{"compound": "Pb3S2Se", "space_group": "Immm", "system": "+1.5% uniaxial strain along [100], other dimensions held", "method": "DFT-PBEsol", "remark": "without LO-TO splitting", "highest-frequency Γ mode without LO–TO splitting [cm^-1]": 195}
{"compound": "Ga3AlN4", "space_group": "Amm2", "system": "+2% uniaxial strain along [010]", "method": "HSE06@PBE", "calculated smallest direct gap [eV]": 3.433, "experimental value": "Ga3AlN4 (alloy, P63mc): band gap = 3.95 eV (film, 106 nm, 300 K, spectroscopic ellipsometry)"}
{"compound": "Fe₆Co₅Ni", "space_group": "Pmmm, #47", "method": "MACE-MPA-0 (machine-learned potential)", "heat of formation [eV per atom]": -0.04}
{"compound": "Hf₂TaS₅Se", "space_group": "Cm, #8", "system": "(001) plane strained biaxially by -1.5%", "method": "PBE+D3(BJ)", "volume [Å³/atom]": 20.3}
{"compound": "MgZn3O4", "space_group": "Pmm2", "system": "at 10 GPa", "method": "DFT-PBEsol", "remark": "doubtful", "total (electronic + ionic) dielectric constant": 7.8}
{"compound": "Ca", "space_group": "Im-3m", "method": "DFT-r2SCAN", "volume [Å³/atom]": 43.5, "experimental value": "Ca (Fm-3m): volume = 43.63 Å³/atom (299 K, diffraction)"}
{"compound": "NaNbO3", "space_group": "Amm2", "system": "-1% uniaxial strain along [010]", "method": "DFT-PBEsol", "remark": "doubtful", "reciprocal of the direction-averaged inverse hole effective mass [mₑ]": 1.611}
{"compound": "S", "space_group": "P3₂21, #154", "method": "DFT-HSE06", "calculated band gap [eV]": 2.93, "experimental value": "S (Fddd): band gap = 2.5 eV"}
{"compound": "Ge₂Au₂Te₅", "space_group": "P3̄m1, #164", "system": "P3̄m1 ordered phase, 0% dissimilar pairs", "method": "vdW-DF2", "DOS near EF (about ±0.4 eV) [states/eV per atom]": 0.545}
{"compound": "Hf₃NbO₈", "space_group": "P4/mmm, #123", "method": "DFT-r2SCAN", "heat of formation [eV per atom]": -3.41}
{"compound": "MoRu₂Al", "space_group": "Fm3̄m, #225", "method": "DFT-PBEsol", "DOS near EF (about ±0.2 eV) [states/eV per atom]": 0.903, "mean carrier speed at the Fermi energy [10⁵ m/s]": 2.510}
{"compound": "Sc2PbZrO6", "space_group": "Pmn21", "system": "+4.5% uniaxial strain along [100]", "method": "MACE-MPA-0 (machine-learned potential)", "elastic strain energy [meV atom⁻¹]": 11.31, "uniaxial normal stress (compression negative) [GPa]": 5.999}
{"compound": "In₃Sb₂As", "space_group": "P3m1, #156", "system": "shear strain of +0.75% between the [0001] and [112̄0] directions", "method": "RPBE", "elastic strain energy [meV atom⁻¹]": 0.115, "shear stress [GPa]": 0.136}
{"compound": "BiSbGa₂Te₆", "system": "two-dimensional crystal, in-plane strain: +3%, biaxial", "method": "HSE06@PBE", "remark": "doubtful", "electron affinity χ [eV]": 4.55}
{"compound": "Sn₂Sb₂Te₅", "space_group": "R3m, #160", "method": "PET-MAD-S 1.6 (machine-learned potential)", "remark": "doubtful: it includes the strain energy of another functional's geometry", "heat of formation [eV per atom]": -0.19}
{"compound": "BaSrCu₂O₄", "space_group": "Amm2, #38", "method": "MACE-MPA-0 (machine-learned potential)", "remark": "without LO-TO splitting", "highest-frequency Γ mode without LO–TO splitting [cm^-1]": 557}